{"formula": "AgGaMg2S2Se2", "sg": "Pmn21", "xc": "r2SCAN meta-GGA", "formation enthalpy [eV per atom]": -1.07}
{"formula": "Janus SSeSn", "sg": "P3m1", "case": "sheet, 1 monolayer", "xc": "PET-MAD-S 1.6+D3(BJ) (machine-learned potential)", "formation enthalpy [eV per atom]": -0.43}
{"formula": "AlF12Y3", "sg": "Im-3m", "xc": "MS2", "remark": "doubtful: it includes the strain energy of another functional's geometry", "formation enthalpy [eV per atom]": -3.84}
{"formula": "rock-salt ZrN", "sg": "Fm-3m", "measured": "formation enthalpy = -365.3 kJ/mol (298 K, NIST-JANAF thermochemical tables)", "xc": "DFT-LDA", "remark": "doubtful: it includes the strain energy of another functional's geometry", "formation enthalpy [eV per atom]": -2.26}
{"formula": "Cd3SeTe2", "sg": "Cm", "xc": "LAK", "remark": "doubtful: it includes the strain energy of another functional's geometry", "formation enthalpy [eV per atom]": -0.66}
{"formula": "ZrTiNb2B8", "sg": "Cmmm", "xc": "DFT (PBE)", "formation enthalpy [eV per atom]": -0.88}
{"formula": "Al2GaP3", "sg": "Cmc21", "xc": "r2SCAN meta-GGA", "formation enthalpy [eV per atom]": -0.67}
{"formula": "GeLaO8SiTa", "sg": "I-4m2", "xc": "MACE-MPA-0+D3(BJ) (machine-learned potential)", "formation enthalpy [eV per atom]": -2.81}
{"formula": "Bi2Sb2SeTe5", "sg": "Pm", "xc": "PBE+D3(BJ)", "formation enthalpy [eV per atom]": -0.20}
{"formula": "Co2FeNi", "sg": "P4/mmm", "xc": "DFT (PBE)", "formation enthalpy [eV per atom]": -0.03}
{"formula": "ZrSiC2", "sg": "P3m1", "xc": "r2SCAN meta-GGA", "remark": "doubtful: it includes the strain energy of another functional's geometry", "formation enthalpy [eV per atom]": -0.11}
{"formula": "MoNW", "sg": "P2/m", "xc": "DFT (PBE)", "formation enthalpy [eV per atom]": -0.17}
{"formula": "InGaC3N6", "sg": "R3c", "xc": "DFT (PBEsol)", "formation enthalpy [eV per atom]": 0.00}
{"formula": "Ag2Sc", "sg": "I4/mmm", "xc": "PET-OMat-S (machine-learned potential)", "formation enthalpy [eV per atom]": -0.31}
{"formula": "rutile-type O2Si", "measured": "formation enthalpy = -874.4 kJ/mol (stishovite, 298 K)", "xc": "DFT (PBE)", "remark": "doubtful: it includes the strain energy of another functional's geometry", "formation enthalpy [eV per atom]": -2.58}
{"formula": "Ag5NiSn2", "sg": "Pmm2", "xc": "PW91", "formation enthalpy [eV per atom]": 0.07}
{"formula": "BrCl3Cu4", "sg": "P-43m", "xc": "PBE+SOC", "formation enthalpy [eV per atom]": -0.38}
{"formula": "HfTiNbN3", "sg": "Imm2", "xc": "DFT (PBEsol)", "formation enthalpy [eV per atom]": -1.66}
{"formula": "anti-Ruddlesden–Popper Bi2Ca4O", "xc": "DFT (PBEsol)", "formation enthalpy [eV per atom]": -1.57}
{"formula": "Ge3N8Sn3", "sg": "R-3m", "xc": "PBE+D3(BJ)", "remark": "doubtful: it includes the strain energy of another functional's geometry", "formation enthalpy [eV per atom]": -0.03}
{"formula": "CdHg3S3Te3Zn2", "sg": "Cm", "xc": "DFT (PBEsol)", "formation enthalpy [eV per atom]": -0.32}
{"formula": "In3GaN4", "sg": "P-43m", "xc": "PW91", "remark": "doubtful: it includes the strain energy of another functional's geometry", "formation enthalpy [eV per atom]": -0.04}
{"formula": "SSeZr", "sg": "P63mc", "xc": "PET-OMAD-S (machine-learned potential)", "remark": "doubtful: it includes the strain energy of another functional's geometry", "formation enthalpy [eV per atom]": -1.33}
{"formula": "PtS4Sn", "sg": "P2/m", "case": "sheet, 1 monolayer", "xc": "PET-OMAD-S+D3(BJ) (machine-learned potential)", "formation enthalpy [eV per atom]": -0.43}
{"formula": "NbO8TaV2", "sg": "Pm", "xc": "DFT-LDA", "formation enthalpy [eV per atom]": -2.91}
{"formula": "m-O2Zr", "measured": "formation enthalpy = -1097.5 kJ/mol (baddeleyite, 298.15 K)", "xc": "r2SCAN meta-GGA", "remark": "doubtful: it includes the strain energy of another functional's geometry", "formation enthalpy [eV per atom]": -3.80}
{"formula": "HfPtSi2", "sg": "Pmc21", "xc": "MACE-MPA-0 (machine-learned potential)", "remark": "doubtful: it relaxed to a cell whose proportions differ from the given one's by over 8%", "formation enthalpy [eV per atom]": -0.55}
{"formula": "MgSiP2", "sg": "Pna21", "xc": "PET-OMAD-S (machine-learned potential)", "formation enthalpy [eV per atom]": -0.41}
{"formula": "SnGeSb4Te8", "sg": "Cm", "xc": "PBE+D3(BJ)", "formation enthalpy [eV per atom]": -0.14}
{"formula": "N2Na3O6P", "sg": "Imm2", "xc": "r2SCAN meta-GGA", "remark": "doubtful: it includes the strain energy of another functional's geometry", "formation enthalpy [eV per atom]": -1.26}
{"formula": "Ge2InSb2ScTe8", "sg": "R3m", "xc": "DFT-LDA", "remark": "doubtful: it includes the strain energy of another functional's geometry", "formation enthalpy [eV per atom]": -0.30}
{"formula": "ZrNi4As2", "sg": "P42/mnm", "xc": "r2SCAN meta-GGA", "remark": "doubtful: it includes the strain energy of another functional's geometry", "formation enthalpy [eV per atom]": -0.57}